Simulation summary

TiNiPd$_{2}$ [P4/mmm], external pressure of 3 GPa
functional: DFT-HSE06
theoretical band gap: 0.00 eV

BaScAgS$_{2}$Te [Cmcm]
functional: evGW@r2SCAN
theoretical band gap: 1.97 eV

α′-gallium sesquisulfide [Cc]
functional: DFT-r2SCAN
theoretical band gap: 2.33 eV
observed: band gap = 2.8 eV

Hf4N [Cmmm], on the lattice of Ti4N
functional: MS-PBEl
theoretical band gap: 0.00 eV

EuIrGe2 [R-3m]
functional: DFT-HSE06
theoretical band gap: 0.00 eV

SrLaYAg [P4mm], constrained to the CaLaYAg lattice
functional: DFT-HSE06
theoretical band gap: 0.00 eV

LiTiRhSn [F$\bar{4}$3m]
functional: DSH
theoretical band gap: 1.30 eV

In$_{4}$PAs$_{2}$Sb [R3m]
functional: M08-HX
theoretical band gap: 2.06 eV

CaPbO3 [C2/m]
functional: DFT-HSE06
theoretical band gap: 2.07 eV

La$_{2}$MnCoSi$_{6}$ [Amm2], ε$_{biax}$ = -2.25% in the (001) plane, all other strains zero
functional: DFT-HSE06
theoretical band gap: 0.00 eV

Ge$_{3}$S$_{5}$Se [Cm], ε$_{biax}$ = +3% in the (001) plane, all other strains zero
functional: rSCAN
theoretical band gap: 0.59 eV

Ge4SSeTe2 [R3m, #160], -0.5% biaxial strain in the (0001) plane
functional: DFT-HSE06
theoretical band gap: 0.50 eV

Sn$_{3}$GeSi$_{6}$ [R3m]
functional: DFT-HSE06
theoretical band gap: 0.37 eV

clausthalite (lead(II) selenide), +1% equibiaxial strain in (110)
functional: vdW-DF-cx
theoretical band gap: 0.42 eV
observed: unstrained PbSe (rocksalt, Fm-3m): band gap = 0.26 eV (direct)

CrB-type scandium monosilicide [Cmcm], external pressure of 5 GPa
functional: r2SCAN-L
theoretical band gap: 0.00 eV
observed: ScSi (Cmcm) at ambient pressure: band gap = 0 eV (metallic, no gap)

nickel ditelluride [Pnnm]
functional: optB88-vdW
theoretical band gap: 0.00 eV
observed: NiTe2 (P-3m1): band gap = 0 eV (a metal, no gap)

CuAgGaBO$_{4}$ [I$\bar{4}$]
functional: DFT-r2SCAN
theoretical band gap: 0.00 eV

MnGa2S4 [I-4]
functional: DFT-HSE06
theoretical band gap: 3.26 eV
observed: band gap = 3.47 eV (single crystal, in the basal plane, spectroscopic ellipsometry)

Si2SeS3 [C2]
functional: LAK
theoretical band gap: 3.46 eV

WAl$_{2}$ [Cmcm], external pressure of 6 GPa
functional: optB88-vdW
theoretical band gap: 0.00 eV

BaZrS3 [Cmmm]
functional: M06
theoretical band gap: 2.25 eV
observed: BaZrS3 (distorted perovskite, Pnma): band gap = 1.81 eV (ceramic, 300 K, photoluminescence)

FrAu$_{3}$Se$_{2}$ [C2/m]
functional: DFT-r2SCAN
theoretical band gap: 2.36 eV

NaLiTiTeO$_{6}$ [R3]
functional: AM05+U
theoretical band gap: 3.07 eV

VCrNi8 [P4/m]
functional: PBEsol+DMFT
theoretical band gap: 0.00 eV

Ga3AlSbP3 [Pm]
functional: r2SCAN+rVV10
theoretical band gap: 0.59 eV

Mg$_{2}$PN$_{3}$ [Cmc2$_{1}$], +1% equibiaxial strain in (100)
functional: DD-r2SCANH
theoretical band gap: 6.00 eV
observed: unstrained Mg2PN3 (Cmc21): optical gap = 5.0 eV (at an unstated temperature, by diffuse reflectance spectroscopy)

MgHfF$_{6}$ [R$\bar{3}$]
functional: DFT-HSE06
theoretical band gap: 9.71 eV

SrNbSbO6 [P312]
functional: DFT-HSE06
theoretical band gap: 4.34 eV

AgCuAl$_{2}$S$_{4}$ [I$\bar{4}$2m]
functional: DD-RSH-CAM
theoretical band gap: 3.12 eV

CdPbPAs [I2$_{1}$2$_{1}$2$_{1}$]
functional: DFT-HSE06
theoretical band gap: 0.00 eV

Sn$_{4}$CdSeTe$_{4}$ [R3m]
functional: HSE12
theoretical band gap: 0.45 eV

TiCo$_{4}$Al$_{3}$ [I4/mmm]
functional: DFT-r2SCAN
theoretical band gap: 0.00 eV